According to r2SCAN, V₃Se (vanadium selenide) (space group I4̄2m) has an enthalpy of formation of -0.30 eV atom⁻¹.

At the r2SCAN level, double perovskite Ca₂InO₆Ta shows a lattice thermal conductivity along the a axis at room temperature from the Boltzmann transport equation with r2SCAN of 4.97 W m-1 K-1, a κL along b at room temperature (r2SCAN, phonon BTE) of 4.71 W m-1 K-1, a κph ∥ c (300 K, BTE, r2SCAN) of 5.28 W m-1 K-1, a κ-weighted median phonon MFP (r2SCAN, BTE, 300 K) of 36.5 nm, a direction-averaged phonon thermal conductivity of the isotopically pure crystal at room temperature from the Boltzmann transport equation with r2SCAN of 5.01 W m-1 K-1 and a four-phonon scattering fraction for heat-carrying modes at room temperature from the Boltzmann transport equation with r2SCAN of 9.8 %.

At the r2SCAN level, Ti₃Ni₄Zn intermetallic (space group R3̄m) (remark: the magnetic order is undecided) shows a magnetic moment of 0.00 μB per atom.

According to Boltzmann equation in r2SCAN, In₂SnTe (indium tin telluride) (space group I4̄2d) (remark: without scattering by electrons) has a max-to-min anisotropy ratio of the phonon thermal conductivity at room temperature from r²SCAN BTE calculations of 1.07, a smallest principal value of the lattice thermal conductivity tensor at room temperature from the Boltzmann transport equation with r²SCAN of 3.99 W m-1 K-1 and a κl,avg (300 K, phonon BTE, r2SCAN) of 4.18 W m-1 K-1.

At the r2SCAN level, K2NiF4-type Ba₂O₄Ru shows a ρ of 6.74 g/cm³, an energy relative to competing phases of -8 meV per atom and an electronic density of states at the Fermi level N(EF) of 0.30 per eV per atom.

At the Kwant, on bands from HSE06 with spin-orbit coupling level, rutile SnO2 (space group P42/mnm) (remark: or more) shows a tunnelling resistance at zero bias of 5 log₁₀ of Ω cm².

According to G0W0 from r2SCAN, before the exciton, ordered Mg₀.₅Hg₀.₂₅Zn₀.₂₅S (space group Pmn2₁) has a calculated fundamental gap from G0W0 without electron–hole interaction of 3.35 eV.

According to r2SCAN, BaF₄OTi (space group Pbcm) (gap: HSE06, wavelength: 589, thickness: 500) has a calculated Kane energy at the minimum direct band gap of 1.03 eV.

According to r2SCAN+rVV10, the (201̄) surface plane of CuOSbSe₂Sr (space group P2₁/m) has a γ_surf of 0.60 J/m².

According to r2SCAN with the coupling to phonons, Ba₃Nb₂S₇ (barium niobium sulfide) (space group I4/mmm) has a Sommerfeld coefficient γ (r2SCAN, SOC-corrected where applicable) of 8.12 mJ/(mol K²).

At the r2SCAN+U level, Ge₂MnO₆Sr (space group C2/c) shows a calculated smallest direct band-gap energy Eg,dir of 1.98 eV and a calculated Eg (with SOC) of 1.97 eV. When Ge2MnO6Sr (C2/c) is measured, the band gap is 3.39 eV (powder, diffuse reflectance).

According to r2SCAN, MgMn₆Sn₆ intermetallic (space group P6/mmm) has a rigidity modulus of 43 GPa and a Young modulus of 105 GPa.

According to linear response in PBEsol, ScHfN2 (space group R-3m) has a λep of 0.41.

According to r2SCAN, HoPt₂Si (holmium platinum silicide) (space group Pnma) has an electrical resistivity due to phonon scattering at room temperature in the direction of highest conductivity, calculated with r²SCAN of 53.03 μΩ-cm.

At the r2SCAN level, LiRuF₆ (lithium ruthenium fluoride) (space group R3̄) shows a rigidity modulus of 19 GPa and a Young modulus of 43 GPa.

At the Boltzmann equation in r2SCAN level, Sr₂AuSb (strontium gold antimonide) (space group Fm3̄m) shows an average frequency-normalised phonon linewidth at room temperature (Boltzmann transport, r2SCAN) of 18.45 %.

According to PBEsol, the (201) surface plane of HfMoO₄ (hafnium molybdenum oxide) (space group C2/m) has a γ_surf of 1.60 J/m².

At the the Bethe-Salpeter equation (on r2SCAN's bands) level, CoSc₇Cl₁₂ (cobalt scandium chloride) (space group R3̄) shows a S1 exciton binding energy (BSE) of 0.328 eV, a singlet–triplet energy gap ΔEST of 26.8 meV, an oscillator strength f of the lowest-energy bright exciton, maximized over light polarization of 1.9 per nm³, a total oscillator strength of the lowest bright exciton of 0.62 per nm³, an energy of the first non-dark singlet exciton relative to the lowest singlet of 28 meV and an energy offset ΔE of the lowest optically bright exciton from the lowest singlet state of 106 meV.

At the r2SCAN level, the (010) surface plane of Ca₂LaTaO₆ (calcium lanthanum tantalum oxide) (space group Pc) shows a γ_surf of 1.10 J/m².

At the r2SCAN+U level, FeTi2O5 (space group Cmcm) shows a calculated Kane energy at the minimum direct band gap of 0.03 eV, a calculated energy of the absorption threshold above the fundamental gap of 0.10 eV, a Δn at 589 nm of 0.138 and a RI at 589 nm of 2.58.

According to HSE06, HgLi₂SiTe₄ (space group I4̄2m) has an average volume per atom of 30.4 Å³/atom.

At the r2SCAN+rVV10 level, CaAs (space group P-62m) shows an enthalpy of formation of -1.29 eV atom⁻¹.

At the ensemble Monte Carlo (on r2SCAN's valleys corrected by HSE06) level, BeGeAs2 (space group I-42d) shows an electron drift velocity at 100 kV/cm and 600 K of 0.44 10⁷ cm/s.

According to r2SCAN, the (001) surface of eta-Mn3N2 (space group I4/mmm) has an E_vac − EF of 3.42 eV.

At the r2SCAN level, BaIrO4 (space group P-1) shows an average volume per atom of 16.4 Å³/atom.

According to Boltzmann equation in r2SCAN+rVV10, Ge₅Te₆ (space group R3̄m) (remark: without scattering by electrons; metallic, and in good metals electrons carry most of the heat; the lattice part leaves out scattering by electrons, so may be too high) has an electronic thermal conductivity at room temperature from the Wiedemann–Franz law (r2SCAN) of 6.90 W m-1 K-1 and a κl,avg (300 K, phonon BTE, r2SCAN) of 1.80 W m-1 K-1.

At the HSE06 level, Mg₂NbN₃ (magnesium niobium nitride) (space group P2₁/c) (temperature: 300, grain: 50) shows a lattice thermal conductivity (LTC) along the highest-LTC direction, HSE06-BTE, 300 K of 7.88 W m-1 K-1, an average isotopically pure lattice thermal conductivity at room temperature (BTE, HSE06) of 7.33 W m-1 K-1, a relative contribution of four-phonon processes to the scattering of heat-carrying modes at room temperature, from the Boltzmann transport equation with HSE06 of 6.3 %, a cutoff MFP giving half of the total lattice thermal conductivity at room temperature by the BTE with the HSE06 hybrid functional of 50.5 nm, a κph(300 K) along a from HSE06 Boltzmann transport calculations of 6.54 W m-1 K-1 and a b-axis lattice thermal conductivity at room temperature (HSE06, phonon BTE) of 7.88 W m-1 K-1.

According to r2SCAN, Cr₃Rh₇ intermetallic (space group C2/m) has a ρ of 10.71 g/cm³, an energy relative to competing phases of 11 meV per atom, an E_coh per atom of 4.98 eV atom⁻¹ and an electronic density of states at the Fermi level N(EF) of 0.90 per eV per atom.

According to HSE06, ScAs5O14 (space group Pnma) has a calculated smallest direct band-gap energy Eg,dir of 4.65 eV.

At the r2SCAN level, Fe4CoAl2 (space group R-3m) shows a ρ of 6.66 g/cm³, an energy relative to competing phases of 54 meV per atom, an E_coh per atom of 4.58 eV atom⁻¹ and an electronic density of states at the Fermi level N(EF) of 0.53 per eV per atom.

According to AMSET without the carriers' screening of phonons (r2SCAN's bands fitted to HSE06's, with spin-orbit coupling), ordered BeTe₀.₇₅Se₀.₂₅ (space group P4̄m2) has a relative contribution of polar optical phonons to hole scattering in the pure crystal at 600 K of 85 %, a ratio of the maximum p-type power factor along the best axis to the worst-axis power factor at the same carrier concentration (AMSET, 600 K) of 2.8, a peak thermoelectric power factor (PF) for holes along the most favorable axis calculated with AMSET at 600 K of 15.1 μW/(cm K²), a p-type conductivity at p = 10¹⁹ cm⁻³ and 600 K (AMSET) of 69 S/cm and a μp from AMSET at 600 K and 10¹⁹ holes/cm³ of 43 cm² V⁻¹ s⁻¹.

At the r2SCAN level, Hf₂Ti₂C₃ (hafnium titanium carbide) (space group R3̄m) shows a magnetic moment of 0.00 μB per atom.